| formula | space group | observed | method | V/N [Å³ per atom] |
|---|---|---|---|---|
| orthorhombic Tl8RuP7O16F16 | Amm2, orthorhombic | - | r2SCAN+rVV10 | 16.3 |
| orthorhombic CsTi15AlSn4Bi4 | Amm2, orthorhombic | - | r2SCAN+rVV10 | 22.2 |
| rhombohedral Pd2Pt5Hg2Bi4Te2 | R-3m, rhombohedral | - | r²SCAN | 22.5 |
| rhombohedral Ca3MoO6 | R-3, rhombohedral | - | r2SCAN+U | 13.8 |
| tetragonal Ba2Nb7O6N4 | I4/mmm, tetragonal | - | r²SCAN | 13.9 |
| trigonal Ti4Pb2C3 | P-3m1, trigonal | - | r²SCAN | 15.4 |
| AlV2O4 | R3m | AlV2O4 (Fd-3m): volume = 9.82 Å³/atom (diffraction) | r²SCAN | 10.1 |
| tetragonal Li7O2F3 | I4/mmm, tetragonal | - | r2SCAN+rVV10 | 9.6 |
| rhombohedral Li2ZnMo2O8 | R3, rhombohedral | - | r²SCAN | 15.1 |
| trigonal SbTe2 | P-3m1, trigonal | - | rev-vdW-DF2 | 31.9 |
| tetragonal Al2SiSe | P-4m2, tetragonal | - | r2SCAN+rVV10 | 23.3 |
| RbSc4Zr3N8 | P2/m | - | r²SCAN | 12.7 |
| triclinic Ga2Al2Ge9SiO26 | P-1, triclinic | - | r2SCAN+rVV10 | 9.1 |
| monoclinic SrHf20S12 | P2/m, monoclinic | - | GGA-PBEsol | 19.7 |
| rhombohedral Tc3C2 | R-3m, rhombohedral | - | r²SCAN | 10.7 |
| cubic silica (SiO2) | I-43m, cubic | SiO2 (P3121): volume = 12.58 Å³/atom (diffraction) | r²SCAN | 18.8 |
| Ca2Sn | P-62m | - | r2SCAN+rVV10 | 31.9 |
| hexagonal La2Be31Si2 | P-6, hexagonal | - | r²SCAN | 10.3 |
| rhombohedral NiV3O6 | R3, rhombohedral | - | r²SCAN | 9.7 |
| tetragonal CuAg7In24As16Se16 | P-42m, tetragonal | - | HSEsol | 27.3 |
| V4Mo2C5 | C2/m | - | r²SCAN | 10.3 |
| orthorhombic NaCaSb | Pnma, orthorhombic | - | r2SCAN+rVV10 | 28.7 |
| tetragonal Co5Ge | P4/mmm, tetragonal | - | r²SCAN | 11.3 |
| Ti33N40 | P4/m | - | OFR2 | 10.0 |